Simulation summary

[DD-RSH-CAM] r-BN in R3m, +0.75% isotropic strain within the (0001) plane: calculated band gap = 6.4 eV; vs lab value: unstrained BN (3-layer polytype, R3m): optical gap 5.95 eV (8 K, micro-photoluminescence)
[PET-MAD-S 1.6+D3(BJ) (machine-learned potential)] BSeF in R3m: V/N = 16 A^3/atom
[PBEsol] Au₂Ag₂Al in I4/mmm, lattice parameters set to Pd₂Ag₂Al values: ρ0λ along c = 11.23 10⁻¹⁶ Ω m²
[HSE06] RbGaH₄ in F4̄3m: calculated direct gap Eg,dir = 6.102 eV
[r2SCAN] InMnGaF6 in P312: V/N = 16 A^3/atom
[PBEsol] ordered Ru₂NiAl₂.₅Ga₀.₅ in I4/mmm: crystallographic density Dx = 7.864 g/cc, mean nearest-neighbour (NN) spacing = 2.539 angstrom, unit cell dimension a = 4.204 angstrom, c = 17.36 angstrom, average nearest-neighbor distance around Al (CN = 14) = 2.716 angstrom, average nearest-neighbor distance around Ga (CN = 14) = 2.747 angstrom
[r2SCAN] ordered Mg₀.₂₅Cd₀.₇₅O in P4̄m2 (remark: without LO-TO splitting): top zone-centre optical mode = 545 cm⁻¹
[HSE06] Hf₂VMoGa₂ in P4̄m2: V/N = 17 A^3/atom